SrSe [Fm-3m]
functional: LDA
a-axis length: 6.135 Å
experiment: a = 6.23 Å (cF8)

SbAs [R3m], neutral C interstitial, 32-atom cell, As-rich
functional: LAK
remark: doubtful: it includes the strain energy of another functional's geometry
defect formation enthalpy ΔH_f: 3.60 eV

AlIn3NP3 [Amm2], neutral In vacancy (next to 1 N), 32-atom supercell, referenced to the pure elements
functional: PBE
defect formation enthalpy ΔH_f: 3.93 eV

beta-Y2Si2O7 [C2/m]
functional: PBE
mean atomic volume: 13.3 Å3/atom
experiment: volume = 12.91 Å³/atom (100 K, diffraction)